First-principles data

Ta5VN6 (Cm) | DFT-PBEsol | density ρ 13.23 g/cc | average distance from each atom to its closest neighbor 2.056 angstrom | a 10.28 angstrom | unit-cell edge length b 5.707 angstrom | unit cell dimension c 5.141 angstrom | conventional unit-cell parameter β 120.0 deg
YAlSi2O7 (C2) | MACE-MPA-0 (machine-learned potential) | minimum optical phonon frequency ω<sub>min</sub> at the Γ point (imaginary modes negative) 110.6 1/cm
hexagonal CoTa (P-6m2, hexagonal) | EAM (force field) | mean atomic volume 13.9 Å³ per atom
ε-Bi2O3 (Pccn), +0.5% biaxial strain in the (100) plane | CHGNet 0.3.0 (machine-learned potential) | mean atomic volume 17.4 Å³ per atom; vs experiment: unstrained Bi2O3 (Pccn): volume 17.62 Å³/atom (293 K, diffraction)
Sc2GaN3 (Immm) | LDA (VWN) | computed direct band gap 1.618 eV
wurtzite gallium monophosphide (P6<sub>3</sub>mc, hexagonal), -0.5% biaxial strain in the (0001) plane | DFT-PBE | harmonic mean of the directional hole effective masses 0.246 m₀ | E<sub>strain</sub> 0.615 meV/atom | mean in-plane stress (negative in compression) -0.954 GPa; vs experiment: unstrained GaP (F-43m): hole mass 0.6 m_e (single value)
monoclinic Al<sub>2</sub>Ga<sub>3</sub>Mn<sub>5</sub> (C2/m, monoclinic), spins ferromagnetic | DFT (LDA) | total magnetic moment per atom 1.27 μB/atom
rhombohedral Hf<sub>2</sub>Pb<sub>3</sub>C<sub>3</sub>Sn<sub>2</sub> (R3m, rhombohedral) | AM05 | computed energy band gap 0.00 eV
trigonal CrTiC (P3m1, trigonal) | SevenNet-0 (machine-learned potential) | mean atomic volume 11.5 Å³ per atom
rhombohedral AlVO<sub>3</sub> (R3c, rhombohedral), no spin | PBE+U | mean atomic volume 9.5 Å³ per atom
PbSi3C4 (P3m1) | DFT-PBE | compression modulus 169 GPa
monoclinic Al<sub>2</sub>GaBP<sub>4</sub> (Pm, monoclinic), +2% biaxial strain in the (001) plane, other dimensions held | HSE06@PBE | computed direct band gap 1.682 eV